Relaxed structures from a DFT study of interstitial Pt in Sb2S3 (Pnma)

They can include metastable forms and reference structures, such as a clean host or a free molecule. Learned potentials proposed many of the starting structures, and made any amorphous part.

A periodic cell (PtS36Sb24, charge +2), relaxed in r2SCAN+rVV10 with forces of up to 0.23 eV/Å left:
61
Lattice="0 0 -11.2231 0 -11.4668 0 -11.522 0 0" pbc="T T T"
Sb -5.629 -6.95 -10.755
Sb -1.586 -6.904 -10.692
Sb -9.451 -6.838 -10.564
S -9.768 -1.453 -10.111
S -5.865 -1.449 -10.141
S -2.079 -1.587 -10.038
S -5.706 -9.159 -9.609
S -9.453 -9.105 -9.513
S -1.866 -9.114 -9.544
Sb -4.05 -2.703 -9.058
S -3.679 -6.39 -8.931
S -7.629 -6.147 -8.902
S -11.408 -6.258 -8.824
Sb -0.048 -2.653 -8.78
Sb -7.825 -2.534 -8.84
Pt -4.798 -4.85 -7.685
Sb -7.587 -8.131 -7.435
S -3.92 -0.758 -7.364
S -7.777 -0.494 -7.354
Sb -3.663 -8.353 -7.315
Sb -11.408 -8.297 -7.282
S -0.064 -0.602 -7.318
S -9.66 -3.505 -6.542
S -1.914 -3.539 -6.477
S -6.159 -3.445 -6.49
S -5.499 -6.736 -6.368
S -9.514 -7.171 -6.037
S -1.817 -7.207 -6.026
Sb -9.651 -1.212 -5.599
Sb -5.759 -1.132 -5.647
Sb -1.939 -1.259 -5.544
Sb -0.023 -4.576 -4.823
S -11.471 -10.056 -4.679
S -7.6 -9.967 -4.654
S -3.825 -9.983 -4.665
Sb -7.765 -4.685 -4.625
Sb -3.78 -4.607 -4.643
S -3.926 -2.29 -3.822
S -0.057 -2.316 -3.805
S -7.749 -2.38 -3.746
Sb -9.535 -8.921 -3.467
Sb -1.858 -8.943 -3.443
Sb -5.705 -8.959 -3.249
S -5.772 -5.27 -2.951
S -1.951 -5.221 -2.969
S -9.685 -5.244 -2.948
S -9.554 -10.934 -1.852
S -5.694 -10.983 -1.805
S -1.848 -10.971 -1.844
Sb -5.843 -3.157 -1.593
Sb -9.632 -3.154 -1.544
Sb -1.927 -3.144 -1.481
S -7.606 -8.058 -1.109
S -3.768 -8.066 -1.126
S -11.43 -8.042 -1.105
S -0.056 -4.284 -0.251
S -7.722 -4.227 -0.27
Sb -11.43 -10.341 -0.18
S -3.885 -4.229 -0.205
Sb -7.615 -10.286 -0.02
Sb -3.74 -10.3 -0.046

A periodic cell (PtS36Sb24, charge +2), relaxed in r2SCAN+rVV10 with forces of up to 0.20 eV/Å left:
61
Lattice="0 0 -11.2231 0 -11.4668 0 -11.522 0 0" pbc="T T T"
Sb -7.53 -10.222 -11.142
Sb -9.412 -6.922 -10.47
Sb -5.576 -6.881 -10.453
Sb -1.678 -6.757 -10.452
S -2.171 -1.728 -10.261
S -9.697 -1.436 -10.201
S -5.876 -1.51 -10.135
Pt -1.971 -11.017 -9.613
S -5.535 -9.228 -9.594
S -9.484 -9.21 -9.509
S -1.811 -8.823 -8.996
Sb -0.063 -2.614 -8.96
Sb -7.826 -2.564 -8.897
Sb -4.079 -2.779 -8.839
S -7.51 -6.272 -8.722
S -11.295 -6.164 -8.686
S -3.806 -6.141 -8.672
S -0.496 -0.303 -7.883
S -3.976 -0.605 -7.448
S -7.771 -0.53 -7.353
Sb -11.356 -8.22 -7.17
Sb -3.747 -8.178 -7.175
Sb -7.557 -8.221 -7.107
S -1.971 -3.451 -6.678
S -9.779 -3.356 -6.651
S -5.871 -3.437 -6.619
S -1.789 -7.146 -5.914
S -9.374 -7.098 -5.834
S -5.722 -7.097 -5.773
Sb -2.066 -1.157 -5.777
Sb -5.83 -1.143 -5.691
Sb -9.547 -1.234 -5.466
Sb -3.941 -4.511 -4.894
Sb -0.069 -4.534 -4.867
Sb -7.763 -4.599 -4.791
S -11.397 -9.988 -4.637
S -3.758 -9.991 -4.643
S -7.53 -10.025 -4.482
S -3.862 -2.224 -3.951
S -7.814 -2.202 -3.897
S -0.067 -2.309 -3.802
Sb -1.786 -8.879 -3.444
Sb -5.615 -8.818 -3.397
Sb -9.489 -8.885 -3.305
S -9.649 -5.203 -3.077
S -2.014 -5.23 -3.149
S -5.854 -5.086 -3.119
S -1.811 -10.968 -1.961
S -9.459 -10.961 -1.848
Sb -1.964 -3.181 -1.756
S -5.473 -10.944 -1.704
Sb -9.631 -3.167 -1.565
Sb -5.818 -3.117 -1.425
S -7.559 -8.025 -1.027
S -3.561 -7.906 -0.972
S -11.493 -8.005 -0.925
S -0.065 -4.246 -0.35
Sb -3.64 -10.194 -0.258
S -7.705 -4.311 -0.28
S -3.902 -4.291 -0.331
Sb -11.353 -10.381 -0.195

A periodic cell (PtS36Sb24, charge +1, atomic moments summing to 0.7 μB), relaxed in r2SCAN+rVV10 with forces of up to 0.11 eV/Å left:
61
Lattice="0 0 -11.2231 0 -11.4668 0 -11.522 0 0" pbc="T T T"
Sb -9.663 -6.91 -10.46
Sb -2.013 -6.814 -10.376
Sb -5.845 -6.771 -10.341
S -9.587 -1.436 -10.171
S -5.729 -1.45 -10.109
S -1.893 -1.434 -10.112
S -5.698 -9.122 -9.558
S -2.121 -9.128 -9.587
S -9.652 -9.158 -9.458
Sb -11.492 -2.585 -8.971
Sb -7.661 -2.573 -8.915
Sb -3.822 -2.534 -8.755
S -0.022 -6.224 -8.658
S -7.803 -6.219 -8.611
S -3.877 -6.147 -8.584
S -7.655 -0.555 -7.379
S -11.429 -0.605 -7.348
S -3.787 -0.502 -7.324
Sb -7.706 -8.296 -7.15
Sb -0.044 -8.294 -7.158
Sb -3.877 -8.235 -7.132
S -1.883 -3.468 -6.557
S -5.713 -3.444 -6.596
S -9.48 -3.54 -6.531
S -9.643 -7.213 -5.904
S -5.802 -7.173 -5.879
S -1.917 -7.172 -5.87
Sb -9.535 -1.158 -5.649
Sb -5.711 -1.182 -5.61
Sb -1.843 -1.199 -5.58
Sb -7.724 -4.533 -4.874
Sb -11.475 -4.581 -4.807
S -11.498 -10.127 -4.657
S -7.847 -10.13 -4.653
Sb -3.768 -4.568 -4.75
S -3.898 -10.052 -4.606
S -11.462 -2.3 -3.849
S -7.57 -2.338 -3.786
S -3.798 -2.274 -3.82
Sb -9.656 -8.988 -3.368
Sb -5.85 -9.019 -3.309
Sb -1.934 -9.018 -3.342
S -9.56 -5.203 -3.077
S -1.85 -5.143 -3.023
S -5.471 -5.285 -2.804
S -5.904 -11.05 -1.79
S -1.909 -11.03 -1.79
S -9.68 -10.931 -1.727
Sb -5.757 -3.051 -1.595
Sb -1.743 -3.011 -1.629
S -3.91 -8.389 -1.53
Sb -9.524 -3.163 -1.543
S -7.695 -7.981 -0.982
S -0.123 -7.951 -0.958
Pt -3.917 -6.218 -0.943
S -7.604 -4.256 -0.294
S -11.46 -4.245 -0.3
S -3.703 -4.018 -0.269
Sb -3.963 -10.395 -0.011
Sb -7.779 -10.249 -0.011
Sb -0.108 -10.247 -0.025

A periodic cell (PtS36Sb24, charge +1, atomic moments summing to 0.7 μB), relaxed in r2SCAN+rVV10 with forces of up to 0.25 eV/Å left:
61
Lattice="0 0 -11.2231 0 -11.4668 0 -11.522 0 0" pbc="T T T"
Sb -0.033 -10.268 -11.217
Sb -9.749 -6.878 -10.399
Sb -1.963 -6.929 -10.437
Sb -5.716 -6.857 -10.284
S -1.958 -1.474 -10.257
S -5.804 -1.551 -10.244
S -9.604 -1.516 -10.235
S -9.545 -9.192 -9.545
S -1.892 -9.167 -9.38
S -5.735 -9.131 -9.315
Sb -3.871 -2.606 -9.034
Sb -0.039 -2.582 -8.993
Sb -7.703 -2.568 -8.852
S -11.496 -6.257 -8.617
S -7.726 -6.219 -8.633
S -3.79 -6.224 -8.588
S -3.846 -0.583 -7.454
S -0.015 -0.555 -7.456
S -7.701 -0.533 -7.427
Sb -7.626 -8.284 -7.212
Sb -3.827 -8.324 -7.202
Sb -11.515 -8.336 -7.124
S -1.935 -3.451 -6.698
S -9.618 -3.431 -6.702
S -5.785 -3.438 -6.698
S -5.735 -7.239 -5.901
S -1.85 -7.216 -5.888
S -9.575 -7.222 -5.806
Sb -9.642 -1.188 -5.651
Sb -1.948 -1.134 -5.737
Sb -5.756 -1.189 -5.649
Sb -0.217 -4.566 -5.073
Sb -7.714 -4.543 -5.044
Sb -3.888 -4.61 -4.944
S -3.801 -10.143 -4.623
S -0.09 -10.104 -4.596
S -7.663 -9.996 -4.483
S -7.682 -2.309 -3.964
S -11.52 -2.351 -3.937
S -3.892 -2.337 -3.938
Sb -1.943 -8.994 -3.37
Sb -9.532 -8.714 -3.43
Sb -5.679 -9.008 -3.261
S -5.735 -5.27 -3.258
S -1.958 -5.217 -3.212
S -9.665 -5.07 -3.249
Pt -8.59 -6.654 -1.989
S -5.672 -11.039 -1.756
S -9.593 -10.782 -1.752
S -1.931 -10.956 -1.736
Sb -5.771 -3.308 -1.73
Sb -1.935 -3.202 -1.655
Sb -9.661 -3.094 -1.649
S -7.226 -8.141 -0.958
S -3.817 -7.998 -0.868
S -0.082 -7.979 -0.91
S -7.786 -4.624 -0.654
S -11.516 -4.297 -0.411
S -3.828 -4.339 -0.409
Sb -7.781 -10.396 -0.022
Sb -3.846 -10.315 -0.005

A periodic cell (PtS36Sb24), relaxed in r2SCAN+rVV10:
61
Lattice="0 0 -11.2231 0 -11.4668 0 -11.522 0 0" pbc="T T T"
Sb -5.941 -6.906 -10.641
Sb -9.671 -6.87 -10.453
Sb -1.946 -6.918 -10.498
S -6.012 -1.228 -10.399
S -9.619 -1.315 -10.253
S -1.927 -1.5 -10.088
S -1.919 -9.187 -9.504
S -9.62 -9.128 -9.47
S -5.768 -9.129 -9.536
Sb -3.86 -2.759 -9.054
Sb -7.702 -2.409 -9.076
Sb -11.469 -2.493 -8.895
S -7.697 -6.217 -8.758
S -3.854 -6.406 -8.719
S -0.021 -6.238 -8.717
Pt -2.871 -4.664 -7.601
S -7.678 -0.5 -7.368
S -11.429 -0.449 -7.386
S -3.836 -0.662 -7.346
Sb -11.492 -8.283 -7.228
Sb -7.671 -8.252 -7.25
Sb -3.832 -8.412 -7.086
S -1.446 -3.283 -6.605
S -9.555 -3.47 -6.515
S -5.88 -3.482 -6.523
S -9.577 -7.164 -5.964
S -5.721 -7.17 -5.946
S -1.924 -7.204 -5.933
Sb -9.587 -1.175 -5.638
Sb -5.76 -1.177 -5.62
Sb -1.985 -1.044 -5.638
Sb -4.004 -4.595 -4.966
Sb -7.733 -4.549 -4.803
Sb -11.481 -4.609 -4.71
S -7.704 -9.98 -4.588
S -0.02 -9.989 -4.575
S -3.877 -9.979 -4.541
S -3.775 -2.297 -4.019
S -11.496 -2.323 -3.766
S -7.675 -2.301 -3.771
Sb -9.624 -8.902 -3.34
Sb -1.927 -8.901 -3.265
Sb -5.826 -8.845 -3.302
S -5.735 -5.193 -3.069
S -1.948 -5.22 -3.095
S -9.576 -5.23 -2.991
S -9.594 -10.914 -1.811
S -5.767 -10.89 -1.808
S -1.916 -10.943 -1.777
Sb -1.889 -3.206 -1.611
Sb -9.608 -3.131 -1.604
Sb -5.757 -3.127 -1.563
S -7.687 -7.964 -1.049
S -3.839 -8.013 -1.036
S -0.007 -8.007 -1.018
S -11.513 -4.253 -0.304
S -3.819 -4.282 -0.26
S -7.624 -4.24 -0.311
Sb -11.498 -10.273 -0.037
Sb -7.632 -10.327 -0.046
Sb -3.84 -10.27 -0.02

A periodic cell (PtS36Sb24), relaxed in r2SCAN+rVV10 with forces of up to 0.11 eV/Å left:
61
Lattice="0 0 -11.2231 0 -11.4668 0 -11.522 0 0" pbc="T T T"
S -4.408 -4.375 -10.999
Sb -9.6 -6.914 -10.464
Sb -1.936 -6.934 -10.532
Sb -5.781 -6.952 -10.431
S -1.943 -1.543 -10.152
S -9.612 -1.378 -10.188
S -5.776 -1.343 -10.085
S -5.798 -9.262 -9.467
S -9.614 -9.187 -9.513
S -1.947 -9.206 -9.488
Sb -7.69 -2.468 -8.889
Sb -11.44 -2.556 -8.829
S -3.875 -6.32 -8.724
S -11.518 -6.245 -8.743
S -7.711 -6.235 -8.698
Sb -3.933 -2.538 -8.744
S -7.735 -0.475 -7.351
S 0 -0.516 -7.399
Sb -3.843 -8.363 -7.251
S -3.789 -0.461 -7.337
Sb -11.497 -8.279 -7.23
Sb -7.677 -8.266 -7.179
S -5.775 -3.37 -6.717
S -1.881 -3.436 -6.651
S -9.596 -3.419 -6.644
S -1.921 -7.248 -5.996
S -9.597 -7.164 -5.922
S -5.737 -7.211 -5.943
Sb -9.577 -1.141 -5.663
Sb -5.706 -1.17 -5.565
Sb -1.937 -1.187 -5.589
Sb -3.78 -4.594 -4.952
Sb -11.436 -4.562 -4.871
Sb -7.632 -4.564 -4.838
S -3.891 -10.055 -4.573
S -7.731 -10.019 -4.57
S -0.029 -10.032 -4.606
S -3.813 -2.303 -3.965
S -7.633 -2.268 -3.931
S -0.037 -2.358 -3.827
Sb -1.954 -8.924 -3.365
Sb -9.647 -8.922 -3.311
Sb -5.802 -8.939 -3.3
S -1.951 -5.501 -3.333
S -5.722 -5.179 -3.119
S -9.528 -5.147 -3.122
S -9.661 -10.957 -1.809
S -5.787 -10.968 -1.79
S -1.963 -10.93 -1.796
Sb -9.464 -3.075 -1.582
Sb -5.749 -3.204 -1.487
Pt -2.899 -4.784 -1.405
Sb -1.495 -2.731 -1.263
S -7.718 -8.064 -1.061
S -3.86 -8.027 -1.011
S -0.043 -8.019 -1.036
S -11.262 -4.216 -0.3
S -7.698 -4.25 -0.322
Sb -0.05 -10.291 -0.05
Sb -7.737 -10.312 -0.046
Sb -3.901 -10.307 -0.014

A periodic cell (PtS36Sb24, charge -1, atomic moments summing to 0.5 μB), relaxed in r2SCAN+rVV10 with forces of up to 0.10 eV/Å left:
61
Lattice="0 0 -11.2231 0 -11.4668 0 -11.522 0 0" pbc="T T T"
Sb -3.726 -10.325 -11.211
S -3.233 -4.367 -11.011
Sb -5.624 -6.914 -10.699
Sb -9.492 -6.919 -10.471
Sb -1.81 -6.931 -10.461
S -9.608 -1.421 -10.175
S -5.792 -1.51 -10.109
S -1.91 -1.383 -10.129
S -1.814 -9.263 -9.504
S -9.52 -9.205 -9.53
S -5.677 -9.235 -9.543
Sb -0.025 -2.514 -8.886
S -7.622 -6.261 -8.775
S -3.733 -6.336 -8.785
Sb -7.792 -2.602 -8.778
Sb -3.758 -2.59 -8.756
S -11.419 -6.242 -8.72
S -11.518 -0.507 -7.378
S -7.704 -0.534 -7.395
S -3.863 -0.492 -7.369
Sb -3.728 -8.372 -7.297
Sb -7.595 -8.292 -7.291
Sb -11.42 -8.284 -7.212
S -5.758 -3.46 -6.686
S -9.625 -3.433 -6.668
S -1.911 -3.415 -6.683
S -5.646 -7.263 -6.033
S -9.495 -7.204 -5.953
S -1.842 -7.22 -5.976
Sb -9.664 -1.174 -5.656
Sb -5.799 -1.222 -5.603
Sb -2.022 -1.197 -5.585
Sb -3.888 -4.61 -4.871
Sb -7.723 -4.602 -4.845
Sb -0.01 -4.571 -4.778
S -7.628 -10.063 -4.613
S -3.772 -10.08 -4.61
S -11.47 -10.034 -4.602
S -7.651 -2.327 -3.946
S -3.885 -2.312 -3.94
S -0.026 -2.277 -3.897
Sb -5.707 -8.95 -3.398
Sb -1.859 -8.961 -3.335
Sb -9.541 -8.944 -3.317
S -5.779 -5.497 -3.278
S -1.927 -5.179 -3.078
S -9.591 -5.143 -3.096
S -9.5 -10.981 -1.835
S -1.851 -10.98 -1.814
S -5.655 -10.944 -1.798
Sb -1.88 -3.168 -1.459
Sb -9.602 -3.053 -1.47
Pt -4.841 -4.76 -1.332
Sb -6.261 -2.61 -1.155
S -11.422 -8.076 -1.118
S -7.574 -8.043 -1.077
S -3.76 -8.043 -1.026
S -11.462 -4.25 -0.327
S -7.906 -4.309 -0.195
Sb -11.42 -10.314 -0.095
Sb -7.551 -10.322 -0.049

A periodic cell (PtS36Sb24, charge +2), relaxed in r2SCAN+rVV10 with forces of up to 0.18 eV/Å left:
61
Lattice="0 0 -11.2231 0 -11.4668 0 -11.522 0 0" pbc="T T T"
Sb -9.726 -6.958 -10.572
Sb -5.903 -6.806 -10.291
Sb -2.096 -6.989 -10.224
S -9.558 -1.404 -10.198
S -5.683 -1.466 -10.131
S -1.844 -1.416 -10.139
S -5.764 -9.178 -9.562
S -2.171 -9.282 -9.527
S -9.696 -9.157 -9.467
Sb -11.448 -2.59 -9.044
Sb -7.633 -2.55 -8.913
S -0.262 -6.241 -8.785
Sb -3.786 -2.528 -8.723
S -7.797 -6.227 -8.645
S -3.924 -6.217 -8.534
S -11.411 -0.623 -7.355
S -7.621 -0.513 -7.404
S -3.739 -0.483 -7.326
Sb -7.768 -8.302 -7.181
Sb -0.124 -8.371 -7.079
Sb -3.942 -8.307 -7.038
S -5.675 -3.409 -6.667
S -9.449 -3.516 -6.573
S -1.883 -3.482 -6.528
S -9.73 -7.155 -6.01
S -5.855 -7.189 -5.859
S -1.978 -7.181 -5.846
Sb -9.514 -1.12 -5.687
Sb -5.687 -1.175 -5.623
Sb -1.814 -1.202 -5.568
Sb -7.728 -4.482 -4.987
Sb -11.443 -4.569 -4.789
S -7.89 -10.077 -4.663
S -0.016 -10.075 -4.708
Sb -3.68 -4.553 -4.706
S -3.95 -10.023 -4.578
S -11.401 -2.272 -3.864
S -7.484 -2.358 -3.809
S -3.771 -2.259 -3.803
Sb -9.701 -8.951 -3.377
Sb -5.911 -8.952 -3.324
Sb -1.994 -8.988 -3.306
S -9.504 -5.177 -3.118
S -1.768 -5.107 -3.029
S -5.24 -5.404 -2.595
S -5.954 -11.015 -1.812
S -1.93 -11.033 -1.819
S -9.736 -10.906 -1.772
Sb -9.441 -3.14 -1.571
Sb -1.662 -2.939 -1.632
S -3.939 -8.353 -1.496
Sb -5.681 -3.094 -1.515
S -7.773 -7.968 -0.98
S -0.19 -7.958 -0.907
Pt -3.756 -6.161 -0.869
S -7.569 -4.273 -0.279
S -11.389 -4.202 -0.336
S -3.565 -3.985 -0.214
Sb -4.031 -10.424 -0.045
Sb -7.814 -10.256 -0.019
Sb -0.131 -10.297 -0.039

A periodic cell (PtS36Sb24), relaxed in r2SCAN+rVV10 with forces of up to 0.24 eV/Å left:
61
Lattice="0 0 -11.2231 0 -11.4668 0 -11.522 0 0" pbc="T T T"
Sb -5.976 -6.904 -10.775
Sb -1.95 -6.933 -10.653
Sb -9.649 -6.873 -10.553
S -6.137 -1.191 -10.498
S -9.68 -1.372 -10.159
S -1.942 -1.542 -10.05
S -1.897 -9.19 -9.607
S -5.754 -9.126 -9.633
S -9.645 -9.128 -9.532
Sb -7.68 -2.428 -9.065
Sb -3.812 -2.905 -9.009
S -3.844 -6.414 -8.898
S -11.505 -6.221 -8.855
S -7.69 -6.236 -8.86
Sb -11.505 -2.555 -8.862
Pt -2.724 -4.821 -7.687
Sb -7.656 -8.255 -7.315
Sb -11.487 -8.204 -7.336
S -3.792 -0.736 -7.315
S -11.474 -0.523 -7.328
S -7.658 -0.533 -7.343
Sb -3.843 -8.361 -7.224
S -9.534 -3.516 -6.471
S -5.783 -3.513 -6.455
S -1.564 -3.413 -6.354
S -1.985 -6.942 -6.186
S -5.722 -7.146 -6.06
S -9.555 -7.146 -6.045
Sb -9.595 -1.218 -5.596
Sb -5.75 -1.2 -5.612
Sb -1.986 -1.057 -5.596
Sb -7.609 -4.565 -4.788
S -7.686 -9.977 -4.671
S -0.04 -9.928 -4.671
Sb -11.39 -4.647 -4.661
Sb -3.848 -4.534 -4.703
S -3.832 -9.922 -4.648
S -3.784 -2.232 -3.809
S -11.448 -2.359 -3.72
S -7.646 -2.32 -3.744
Sb -9.618 -8.92 -3.403
Sb -5.812 -8.835 -3.404
Sb -1.917 -8.899 -3.28
S -5.683 -5.203 -2.994
S -1.883 -5.226 -2.968
S -9.503 -5.245 -2.941
S -9.589 -10.961 -1.902
S -1.907 -10.952 -1.852
S -5.739 -10.886 -1.895
Sb -9.569 -3.147 -1.576
Sb -1.849 -3.169 -1.528
Sb -5.758 -3.081 -1.518
S -7.68 -7.976 -1.166
S -11.502 -8.053 -1.122
S -3.823 -8.044 -1.121
S -7.601 -4.25 -0.267
S -3.789 -4.267 -0.236
S -11.466 -4.248 -0.244
Sb -7.584 -10.375 -0.146
Sb -11.454 -10.298 -0.086
Sb -3.802 -10.288 -0.061

A periodic cell (PtS72Sb48, charge +4), relaxed in r2SCAN+rVV10:
121
Lattice="0 11.4668 -11.2231 0 -11.4668 -11.2231 -11.522 0 -11.2231" pbc="T T T"
Sb -11.406 -2.476 -31.096
Sb -9.514 -1.108 -28.138
S -7.756 1.437 -27.091
S -7.721 -2.267 -26.372
S -11.497 -2.232 -26.351
Sb -9.601 2.556 -25.716
S -9.621 -5.175 -25.497
S -9.575 6.286 -25.505
S -5.817 0.447 -24.56
S -9.617 0.503 -24.22
Sb -5.741 -3.176 -24.072
Sb -9.58 -3.168 -23.91
Sb -3.841 1.15 -23.408
S -11.5 3.435 -23.437
S -7.602 3.38 -23.433
S -11.52 -4.318 -22.717
S -7.633 -4.219 -22.72
S -7.672 7.137 -22.726
Sb -11.412 -10.338 -22.455
Sb -7.779 1.136 -22.453
Sb -9.699 -6.953 -21.755
Sb -9.498 4.517 -21.751
Sb -5.677 4.416 -21.591
S -5.473 -1.24 -21.371
S -2.208 -1.236 -21.377
S -9.565 9.98 -21.35
S -9.625 -1.473 -21.346
Pt -3.84 0.507 -20.96
S -9.677 -9.248 -20.762
S -9.518 2.219 -20.764
S -5.665 2.083 -20.567
S -2.016 2.086 -20.567
Sb -7.625 8.888 -20.16
S -7.767 -6.253 -19.98
S -3.835 -6.211 -19.951
Sb -3.832 -2.638 -20.04
S -7.564 5.071 -19.962
S -11.427 5.218 -19.975
Sb -7.777 -2.462 -19.87
S -3.838 5.174 -19.837
S -3.838 -0.473 -18.668
S -7.603 10.949 -18.657
S -7.663 -0.38 -18.555
S -0.003 -0.385 -18.568
Sb -7.748 -8.258 -18.465
Sb -11.444 3.208 -18.463
Sb -7.657 3.13 -18.255
Sb -0.016 3.129 -18.261
Sb -3.837 3.172 -18.248
S -9.69 8.135 -18.058
S -9.498 -3.327 -18.046
S -5.753 -3.382 -17.81
S -1.917 -3.386 -17.814
S -5.741 8.016 -17.84
S -5.807 -7.202 -17.211
S -1.862 -7.201 -17.209
S -9.638 -7.137 -17.157
S -9.559 4.332 -17.151
S -5.779 4.311 -17.058
S -1.896 4.31 -17.063
Sb -9.675 -1.107 -16.901
Sb -5.737 10.308 -16.888
Sb -5.847 -1.165 -16.718
Sb -1.81 -1.167 -16.73
Sb -3.831 6.961 -16.228
Sb -3.835 -4.528 -16.058
S -3.837 -9.942 -15.965
Sb -7.655 -4.559 -16.017
Sb -0.014 -4.56 -16.011
Sb -7.659 6.88 -15.979
S -11.444 1.441 -15.867
S -7.672 1.472 -15.732
S -3.835 1.49 -15.732
S -0.003 1.468 -15.737
S -11.472 -2.265 -15.144
S -3.832 -2.278 -15.055
S -7.694 -2.234 -15.125
S -3.838 9.152 -15.104
Sb -5.806 -8.795 -14.841
Sb -1.871 -8.791 -14.842
Sb -9.599 2.556 -14.489
Sb -5.742 2.595 -14.457
Sb -1.93 2.596 -14.458
S -5.782 -5.204 -14.337
S -1.882 -5.199 -14.333
S -5.81 6.265 -14.344
S -1.867 6.261 -14.348
S -1.863 -11.015 -13.333
S -9.58 0.5 -12.996
S -5.741 0.529 -12.988
S -1.931 0.53 -12.989
Sb -1.932 8.29 -12.855
Sb -9.615 -3.174 -12.699
Sb -5.758 -3.182 -12.726
Sb -1.918 -3.179 -12.721
S -3.838 -7.979 -12.511
S -0.074 -8.093 -12.208
S -7.696 3.428 -12.211
S -3.834 3.464 -12.214
S -3.835 -4.356 -11.562
S -3.835 7.164 -11.616
S -0.042 7.243 -11.506
Sb -7.638 1.148 -11.239
Sb -3.835 1.187 -11.246
Sb -0.034 1.157 -11.243
Sb -5.798 4.597 -10.471
Sb -1.865 4.596 -10.471
Sb -2.001 -7.049 -10.366
S -5.723 -1.465 -10.229
S -1.94 -1.461 -10.229
S -5.774 2.331 -9.461
S -1.897 2.331 -9.46
Sb -3.83 -2.565 -8.941
Sb -0.036 -2.571 -8.934
S -0.112 -6.394 -8.739
S -3.833 -0.532 -7.431
S -0.065 -0.515 -7.425
Sb -3.834 3.172 -7.341
S -1.932 -3.451 -6.614
Sb -1.937 -1.157 -5.666
Sb -0.015 -4.581 -4.758

A periodic cell (PtS72Sb48, charge +2), relaxed in r2SCAN+rVV10:
121
Lattice="0 11.4668 -11.2231 0 -11.4668 -11.2231 -11.522 0 -11.2231" pbc="T T T"
S -11.475 -0.535 -29.751
Sb -11.512 3.178 -29.66
Sb -9.471 -1.23 -27.97
S -11.502 1.433 -26.987
S -7.651 1.386 -27.042
S -7.54 -2.323 -26.385
S -11.46 -2.294 -26.246
Sb -9.569 2.498 -25.766
S -9.555 -5.22 -25.452
S -9.609 6.264 -25.453
S -9.555 0.511 -24.217
S -5.757 0.493 -24.201
Sb -9.478 -3.152 -23.939
Sb -5.713 -3.138 -23.921
S -11.502 3.455 -23.474
S -7.666 3.446 -23.434
S -11.409 -4.242 -22.769
S -7.754 7.225 -22.764
S -7.615 -4.281 -22.664
Sb -11.511 1.188 -22.462
Sb -3.841 1.17 -22.461
Sb -7.66 1.16 -22.449
Sb -5.848 4.515 -21.804
Sb -9.547 -6.893 -21.639
Sb -9.648 4.571 -21.635
S -9.499 -1.438 -21.36
S -9.671 10.031 -21.361
S -5.723 -1.432 -21.318
S -1.925 -1.432 -21.32
S -9.592 -9.167 -20.673
S -9.598 2.294 -20.677
S -5.755 2.306 -20.733
S -1.92 2.309 -20.726
Sb -7.774 8.804 -20.259
Sb -11.396 -2.65 -20.242
Sb -3.822 -2.552 -20.063
Sb -7.611 -2.553 -20.049
S -11.518 -6.26 -19.944
S -7.646 -6.264 -19.91
S -3.833 -6.27 -19.941
S -3.846 5.016 -19.883
S -7.672 5.2 -19.946
S -11.465 -0.633 -18.596
S -7.693 10.831 -18.611
S -7.679 -0.539 -18.532
S -3.816 -0.546 -18.517
Sb -7.656 -8.29 -18.385
Sb -7.676 3.174 -18.437
Sb -3.833 3.022 -18.116
S -5.765 7.862 -17.9
S -9.543 -3.532 -17.695
S -5.751 -3.456 -17.726
S -1.889 -3.453 -17.72
S -9.615 7.933 -17.702
Sb -5.652 10.251 -17.156
S -9.595 -7.201 -17.145
S -5.739 -7.178 -17.116
S -1.92 -7.174 -17.117
S -9.592 4.263 -17.144
S -5.764 4.256 -17.091
S -1.905 4.263 -17.097
Sb -9.641 -1.212 -16.778
Sb -5.763 -1.168 -16.796
Sb -1.841 -1.156 -16.802
Sb -7.617 -4.538 -16.062
Sb -0.014 -4.533 -16.068
Sb -11.403 -4.67 -15.919
Sb -7.769 6.798 -15.918
S -3.832 -10.099 -15.808
Sb -3.827 -4.575 -15.801
S -7.691 1.429 -15.758
S -3.833 1.484 -15.743
Sb -3.819 6.746 -15.671
S -7.702 -2.293 -15.026
S -3.824 -2.25 -14.953
S -3.816 9.09 -15.014
Sb -1.931 -8.979 -14.551
Sb -5.739 -8.986 -14.55
Sb -9.623 2.498 -14.542
Sb -5.807 2.571 -14.465
Sb -1.86 2.57 -14.461
S -5.699 -5.158 -14.098
S -1.945 -5.151 -14.109
S -5.767 6.198 -14.112
S -1.879 6.192 -14.111
S -1.911 -10.969 -12.978
S -9.643 0.516 -12.988
S -5.761 0.524 -12.989
S -1.91 0.522 -12.991
Sb -1.754 -2.952 -12.861
Sb -5.883 -2.95 -12.872
Sb -9.688 -3.151 -12.698
Sb -1.935 8.328 -12.7
S -3.834 -8.042 -12.256
S -7.691 3.457 -12.255
S -0.003 -8.013 -12.206
S -3.833 3.448 -12.242
S -3.825 -3.592 -11.402
S -3.823 7.226 -11.43
S -0.03 7.183 -11.437
Sb -0.021 -10.3 -11.224
Sb -7.686 1.193 -11.236
Sb -3.837 1.172 -11.239
Sb -1.824 -6.951 -10.576
Sb -5.742 4.544 -10.472
Sb -1.926 4.54 -10.476
S -6.076 -1.377 -10.272
S -1.574 -1.376 -10.267
Pt -3.829 -1.829 -9.779
S -5.759 2.266 -9.501
S -1.909 2.264 -9.501
Sb -0.033 8.923 -8.816
S -0.018 5.199 -8.686
Sb -3.799 -3.92 -8.195
S -3.813 -0.568 -7.748
Sb -3.829 3.203 -7.168
Sb -0.005 3.171 -7.16
S -1.853 -3.604 -6.632
Sb -1.919 -1.242 -5.823
S -0.023 1.389 -4.596
S -0.094 -2.313 -3.937
